DFT results

Formula, Symmetry, Method, Volume [Å³/atom], observed
Co8N, "Fm-3m, no. 225", DFT-r2SCAN, 10.2, -
Bi2Re3O12, I4/mmm, DFT-r2SCAN, 13.1, -
Lu2Zr4Ga3N3, "Cmcm, no. 63", DFT-r2SCAN, 16.6, -
Ruddlesden-Popper Ba2SnO4, -, DFT-r2SCAN, 16.4, volume = 16.17 Å³/atom (diffraction)
Sc3N2, "P-3m1, no. 164", rev-vdW-DF2, 14.0, -
Ta6C2N, P312, DFT-r2SCAN, 13.6, -
YCuIn, "P-62m, no. 189", DFT-r2SCAN, 20.9, -
CaSnO3, "Pnma, no. 62", DFT-r2SCAN, 12.4, volume = 12.42 Å³/atom (diffraction)
PdHfO4, Pnc2, DFT-r2SCAN, 11.4, -
ScCuSn, P63mc, r2SCAN+rVV10, 18.8, -
D022 NbAl3, I4/mmm, DFT-r2SCAN, 15.8, -
ZnCr4Se3S, "P-31m, no. 162", DFT-r2SCAN, 18.1, -
AuCu3-type YIn3, -, DFT-r2SCAN, 24.6, volume = 24.33 Å³/atom (diffraction)
Ca4Pb3Sn, "P4/mmm, no. 123", DFT-PBEsol, 28.1, -
YSc2Hf6Al3, "P4/mmm, no. 123", DFT-r2SCAN, 21.0, -
L12 Zr3Al, -, DFT-r2SCAN, 21.0, volume = 21.18 Å³/atom (diffraction)
ZrCuSiAs-type SmMnAsO, -, DFT-r2SCAN, 18.0, -
MgHf2Os, Fm-3m, DFT-r2SCAN, 18.5, -
C16 Zr2Ni, "I4/mcm, no. 140", DFT-r2SCAN, 18.3, volume = 18.47 Å³/atom (diffraction)
SrSc6Bi3, "P4mm, no. 99", DFT-r2SCAN, 28.4, -
PbY2HfTa2O12, "P2/c, no. 13", DFT-r2SCAN, 12.7, -
HfTi2W, "Fm-3m, no. 225", DFT-r2SCAN, 17.6, -
Fe5Co4Al, "P4/mmm, no. 123", DFT-r2SCAN, 11.6, -
V2ReC, "P6_3/mmc, no. 194", DFT-r2SCAN, 11.6, -
ScTi2C3, I4/mmm, DFT-r2SCAN, 10.9, -
Y3Ga8, "Immm, no. 71", DFT-r2SCAN, 19.9, -
ScTi14Re5OsB18, Amm2, DFT-PBEsol, 10.4, -
θ-TaN, "P-6m2, no. 187", DFT-r2SCAN, 10.8, volume = 10.78 Å³/atom (diffraction)
Hf5CuAl3, "P6_3/mcm, no. 193", DFT-r2SCAN, 18.9, -
TiTa2C2, "R-3m, no. 166", DFT-r2SCAN, 12.4, -
GeSi2O6, "C2, no. 5", DFT-r2SCAN, 12.9, -
NaLaO2, I41/amd, DFT-r2SCAN, 16.4, -